First-principles data

At the LDA+U level, O'3-NaNiO2 (space group No. 12) ((001) biaxial strain, ε = +1.5%) shows a maximum site-projected spin moment of 1.087 μ_B. In experiments on unstrained NaNiO2 (monoclinic Jahn-Teller distorted layered structure, C2/m), the ordered moment is 1 μB (powder, for Ni, neutron diffraction). At the PBEsol level, tetragonal Nb2Pd (space group No. 129) shows a volume per atom of 16.6 A^3/atom. According to r2SCAN, LiP3O8 (space group C2/m) has a volume per atom of 11.1 A^3/atom. At the r2SCAN level, orthorhombic Ag2TiTe3 (space group No. 36) (remark: doubtful: the gap is so narrow that the bands may be inverted) shows a mh* (harmonic average over directions) of 0.395 m0. According to LAK, hexagonal ordered BaZnGe0.5Sn0.5 (space group No. 187) (+3% uniaxial strain parallel to [0001]) has an electronic density of states near the Fermi level (within about 0.2 eV) of 0.249 states/eV per atom. At the r2SCAN+SOC level, Ru2In3Pb (space group Fmmm) shows an electronic density of states near the Fermi level (within about 0.4 eV) of 0.528 states/eV per atom. According to r2SCAN, Mo3W5 (space group Im-3m) has a formation enthalpy of 0.00 eV per atom. According to PBEsol0, trigonal Sn4Ge2S3Te3 (space group No. 156) has a computed band gap of 0.62 eV. According to PET-OMat-S (machine-learned potential), TiCoIrPt (space group P4222) has a formation enthalpy of -0.34 eV per atom. According to MACE-MPA-0 (machine-learned potential), B4N2PAs (space group P3m1) has a lowest q = 0 optical phonon frequency ν_opt (minus sign if imaginary) of 121.5 cm-1. According to HSE06, monoclinic Y2Zr2O7 (space group No. 12) has a computed band gap of 6.02 eV. At the HSE06 level, monoclinic PbCdSSe (space group No. 8) (with the lattice vectors of PbHgSSe) shows a computed direct gap Eg,dir of 1.766 eV. At the EAM (force field) level, Zr2TiCo3Cu6 (space group Fmmm) (+1.6% biaxial strain in the (001) plane) (remark: doubtful: it relaxed to a cell whose proportions differ from the given one's by over 8%) shows a volume per atom of 13.6 A^3/atom. At the rev-vdW-DF2 level, tetragonal RbLiSe (space group No. 129) (+2.4% strain along the [100] axis, no transverse cell relaxation) shows an E_strained − E_unstrained of 2.098 meV per atom and an axial stress under uniaxial loading (tensile positive) of 1.013 GPa. At the HSE06 level, monoclinic NiTlS (space group No. 12) (remark: doubtful: it relaxed to a cell whose proportions differ from the given one's by over 8%) shows a formation enthalpy of -0.37 eV per atom. According to HSE06, rhombohedral GeSbTe3 (space group No. 160) has a computed band gap of 0.00 eV. According to r2SCAN, monoclinic Y4ZnPdAu2Al8 (space group No. 8) (-1.5% uniaxial strain parallel to [001]) has an electronic density of states near the Fermi level (within about 0.4 eV) of 0.331 states/eV per atom, an E_strained − E_unstrained of 2.160 meV per atom and an axial stress under uniaxial loading (tensile positive) of -2.468 GPa. At the HSE06 level, monoclinic Cu2P2O7 (space group No. 14) shows a maximum site-projected spin moment of 0.798 μ_B. According to B1WC, Hg3PbS2Se2 (space group Cmm2) has a strong-absorption onset (α = 10 μm⁻¹) of 2.146 eV, a reflectance R at λ = 589 nm of 30.47 %, a n at 589 nm of 3.402, a k (589 nm) of 0.437, a n at 193 nm of 1.679 and a k (193 nm) of 1.789. According to SevenNet-0 (machine-learned potential), trigonal CaBeSbH (space group No. 156) has a Hill shear modulus of 17.23 GPa, a polycrystalline Young's modulus (Hill) of 46.24 GPa, a C11 of 79.10 GPa, a C12 of 46.29 GPa, a C13 of 34.44 GPa and a C33 of 58.98 GPa. According to optB86b-vdW, MoRu5 (space group Cmmm) has an electronic density of states near the Fermi level (within about 0.2 eV) of 1.111 states/eV per atom. According to rev-vdW-DF2, P2OS2 (space group C2/m) has a formation enthalpy of -0.51 eV per atom. At the PBEsol level, monoclinic MnPtSi2 (space group No. 4) (ferromagnetic) shows a volume per atom of 13.0 A^3/atom. According to PBEsol, rhombohedral InGaAl5P7 (space group No. 160) ((0001) biaxial strain, ε = -1%) has a mh* (harmonic average over directions) of 0.378 m0, an E_strained − E_unstrained of 2.388 meV per atom and a mean in-plane stress σ∥ (positive = tensile) of -1.838 GPa. At the optB88-vdW+SOC level, Cr2Ru3Sn (space group P4/mmm) shows an electronic density of states near the Fermi level (within about 0.2 eV) of 1.133 states/eV per atom, a maximum site-projected spin moment of 1.411 μ_B and a maximum absolute m_orb over all atomic sites of 0.021 μ_B. According to AM05, cubic Rb2CoF6 (space group No. 225) (-1.2% uniaxial strain parallel to [001]) has an electronic density of states near the Fermi level (within about 0.2 eV) of 0.900 states/eV per atom, a spin polarisation of the electronic states near the Fermi level of -100 % and a maximum site-projected spin moment of 0.819 μ_B. According to PET-OMAD-S (machine-learned potential), Ca3Cu2Hg2P4 (space group P-3m1) has a volume per atom of 19.6 A^3/atom. According to r2SCAN, Na2LaBiSe4 (space group P2/m) has a computed band gap of 1.90 eV. At the HSE06 level, hexagonal GaB3N2As2 (space group No. 187) shows a computed band gap of 0.00 eV. At the PBEsol level, hexagonal BaS (space group No. 194) (shear strain of +4.5% between the [0001] and [11-20] directions) shows a computed direct gap Eg,dir of 2.059 eV. Experiment gives unstrained BaS (NaCl type, Fm-3m) a smallest direct gap of 3.94 eV (single crystal, 2 K, direct gap at X point). According to PET-OMat-S (machine-learned potential), monoclinic HfV2Te4 (space group No. 12) (remark: not the ground state; without LO-TO splitting) has a maximum zone-center phonon frequency (no LO-TO splitting) of 197 cm-1. According to PBEsol, tetragonal ordered MgSn0.5Si0.5N2 (space group No. 121) has a C13 of 116.2 GPa, a C33 of 235.5 GPa, a C44 of 109.0 GPa and a VRH Poisson's ratio of 0.286.